Computed values

* rhombohedral Ag3 Cu1 O2 (space group No. 166): r2SCAN+D3(BJ)-ATM volume 16 Å³ per atom
* CaCu3V4O12 (space group Im-3): DFT (PBE) calculated band gap 0.0 eV
* tetragonal F1 O2 Ta1 (space group No. 123): HSE06@PBE calculated smallest direct gap 4.388 eV [experiment: F1 O2 Ta1 (perovskite-type with empty A site, Pm-3m): band gap = 4.1 eV (powder, diffuse reflectance)]
* hexagonal Br2 P1 Pb1 Sc1 (space group No. 187): r2SCAN+rVV10 volume 36 Å³ per atom